Calculated properties

| Crystal | Space group | System | experiment | Functional | Remark | Result |
|---|---|---|---|---|---|---|
| rock-salt AlSb | Fm-3m | - | - | revPBE+D3(BJ) | - | density of states within about 0.2 eV of the Fermi energy 0.523 states/eV per atom; average Fermi velocity 9.147 10⁵ m/s |
| RuCoSi4 | P4/mmm | at 12 GPa | - | GGA-PBE | - | density of states within about 0.2 eV of the Fermi energy 0.379 states/eV per atom |
| Pd2 Si1 | P6_3/mmc, No. 194 | at 1.5 GPa | - | AM05 | - | density of states within about 0.2 eV of the Fermi energy 0.446 states/eV per atom |
| body-centered cubic Mo | - | at 5 GPa | - | PBE+rVV10L | - | density of states within about 0.2 eV of the Fermi energy 0.622 states/eV per atom; average Fermi velocity 8.016 10⁵ m/s |
| Ag5 Pd1 Sn2 | Pmm2, No. 25 | - | - | RPBE | - | density of states within about 0.2 eV of the Fermi energy 0.295 states/eV per atom |
| Bi1 Mn1 | P6_3/mmc, No. 194 | - | ordered moment = 3.5 μB (single crystal, for Mn, 300 K, single-crystal neutron diffraction) | GGA-PBEsol | - | density of states within about 0.2 eV of the Fermi energy 0.484 states/eV per atom; average Fermi velocity 5.711 10⁵ m/s; spin polarization near E_F 5.17 %; maximum local spin moment 3.398 μB |
| Ag1 In1 O6 V2 | P4/mmm, No. 123 | at 16 GPa | - | GGA-PBE | - | density of states within about 0.2 eV of the Fermi energy 0.392 states/eV per atom |
| ordered Hf0.5Zr0.5CuSi2 | P4mm, No. 99 | -1% biaxial strain in the (001) plane | - | GGA-PBEsol | - | density of states within about 0.2 eV of the Fermi energy 0.383 states/eV per atom |
| Mo1 Si1 W1 | P3m1, No. 156 | - | - | WC | - | density of states within about 0.2 eV of the Fermi energy 0.766 states/eV per atom; average Fermi velocity 3.301 10⁵ m/s |
| TiS2 | P-3m1 | +1.5% biaxial strain in the (0001) plane, other dimensions held | - | GFN1-xTB (tight binding) | doubtful: it relaxed to a cell whose proportions differ from the given one's by over 8% | density of states within about 0.2 eV of the Fermi energy 0.402 states/eV per atom; average Fermi velocity 0.980 10⁵ m/s; strain-induced change in total energy 3.450 meV/atom; average in-plane stress (tensile positive) 1.948 GPa |
| GaBSb2 | P3m1 | - | - | LDA+SOC | - | density of states within about 0.2 eV of the Fermi energy 0.131 states/eV per atom |
| fcc Ir | Fm-3m, No. 225 | - | shear modulus = 210 GPa (fcc), Young's modulus = 528 GPa, C11 = 580 GPa (fcc, 298 K), C12 = 242 GPa (single crystal, 300 K) | GGA-PBEsol | - | density of states within about 0.2 eV of the Fermi energy 0.890 states/eV per atom; average Fermi velocity 8.073 10⁵ m/s; polycrystalline shear modulus in the Voigt-Reuss-Hill approximation 243.9 GPa; VRH Young's modulus 604.9 GPa; second-order elastic constant C11 643.0 GPa; second-order elastic constant C12 260.3 GPa |
| Mo1 Nb1 S2 Se2 | P-6m2, No. 187 | on the lattice of MoReS2Se2 | - | GGA-PBE | - | density of states within about 0.2 eV of the Fermi energy 0.649 states/eV per atom |
| As1 I1 Sn2 | R-3m, No. 166 | at 6 GPa | - | vdW-DF-cx | - | density of states within about 0.2 eV of the Fermi energy 0.165 states/eV per atom; average Fermi velocity 6.198 10⁵ m/s |
| Ru2 Ta1 Ti1 | P4/mmm, No. 123 | +1% biaxial strain in the (110) plane | - | GGA-PBEsol | - | density of states within about 0.2 eV of the Fermi energy 0.786 states/eV per atom; average Fermi velocity 3.548 10⁵ m/s; strain-induced change in total energy 2.671 meV/atom; average in-plane stress (tensile positive) 3.353 GPa |
| Co3 Fe1 Ni3 Pt1 | P4mm, No. 99 | - | - | r2SCAN+rVV10 | - | density of states within about 0.2 eV of the Fermi energy 0.895 states/eV per atom; spin polarization near E_F -67.02 %; maximum local spin moment 2.965 μB |
| Al1 Co2 Ir1 | P4/mmm, No. 123 | - | - | PW91 | - | density of states within about 0.2 eV of the Fermi energy 1.180 states/eV per atom; average Fermi velocity 2.612 10⁵ m/s; spin polarization near E_F 4.52 %; maximum local spin moment 0.300 μB |
| B2 N1 Sb1 | C2/m, No. 12 | - | - | rev-vdW-DF2 | - | density of states within about 0.2 eV of the Fermi energy 0.101 states/eV per atom |
| δ-HfN | - | - | shear modulus = 202 GPa (cubic), Young's modulus = 420 GPa (ceramic, 298 K, 5% porosity), C11 = 679 GPa (rock salt), C12 = 119 GPa (295 K, neutron scattering) | DFT-LDA | - | density of states within about 0.2 eV of the Fermi energy 0.288 states/eV per atom; average Fermi velocity 11.45 10⁵ m/s; polycrystalline shear modulus in the Voigt-Reuss-Hill approximation 176.6 GPa; VRH Young's modulus 444.2 GPa; second-order elastic constant C11 688.0 GPa; second-order elastic constant C12 114.6 GPa |
| O4 Ru1 W1 | Cmmm, No. 65 | - | - | r²SCAN | - | density of states within about 0.2 eV of the Fermi energy 0.422 states/eV per atom |
| Ag1 In1 S2 | P3m1, No. 156 | - | - | GGA-PBEsol | - | density of states within about 0.2 eV of the Fermi energy 0.177 states/eV per atom; ΔE relative to I-42d 93.68 meV/atom |
| Hg3SeTe2 | C222 | - | - | r²SCAN | - | density of states within about 0.2 eV of the Fermi energy 0.026 states/eV per atom |
| Ba2HfTiSe6 | P-3m1 | - | - | GGA-PBE | - | density of states within about 0.2 eV of the Fermi energy 0.281 states/eV per atom |
| cubic ZrC | - | +2.4% biaxial strain in the (110) plane | - | PW91 | - | density of states within about 0.2 eV of the Fermi energy 0.156 states/eV per atom; average Fermi velocity 5.434 10⁵ m/s |
| MnInGaO4 | R3m | - | - | GGA-PBE | not the ground state | density of states within about 0.2 eV of the Fermi energy 0.097 states/eV per atom; spin polarization near E_F 74.01 %; maximum local spin moment 3.893 μB |
| Au1 Sb1 Sn8 | C222, No. 21 | - | - | PW91 | doubtful: the k-mesh, or the interpolation on it, may be too coarse | density of states within about 0.2 eV of the Fermi energy 0.534 states/eV per atom |
| Ni1 Pt2 Ru1 | P4/mmm, No. 123 | -2.4% uniaxial strain along [110] | - | GGA-PBEsol | - | density of states within about 0.2 eV of the Fermi energy 1.487 states/eV per atom; strain-induced change in total energy 11.31 meV/atom; uniaxial stress (tension positive) -11.41 GPa |
| Bi3 Ga2 In1 | P3m1, No. 156 | - | - | GGA-PBE | - | density of states within about 0.2 eV of the Fermi energy 0.136 states/eV per atom |
| C3 Nb3 Y1 | P-6m2, No. 187 | -1.5% biaxial strain in the (0001) plane | - | WC | - | density of states within about 0.2 eV of the Fermi energy 0.612 states/eV per atom |
| Au1 Pd1 | R-3m, No. 166 | +2.25% biaxial strain in the (0001) plane | - | GGA-PBE | - | density of states within about 0.2 eV of the Fermi energy 0.652 states/eV per atom; average Fermi velocity 4.892 10⁵ m/s |
| CsCl-type RuAl | - | -2.4% uniaxial strain along [110] | - | GGA-PBEsol | - | density of states within about 0.2 eV of the Fermi energy 0.758 states/eV per atom; average Fermi velocity 5.763 10⁵ m/s; strain-induced change in total energy 7.613 meV/atom; uniaxial stress (tension positive) -7.643 GPa |
| Al2 Co1 La1 | Cmmm, No. 65 | +3% biaxial strain in the (001) plane, other dimensions held | - | GGA-PBE | - | density of states within about 0.2 eV of the Fermi energy 0.992 states/eV per atom; strain-induced change in total energy 20.63 meV/atom; average in-plane stress (tensile positive) 4.926 GPa |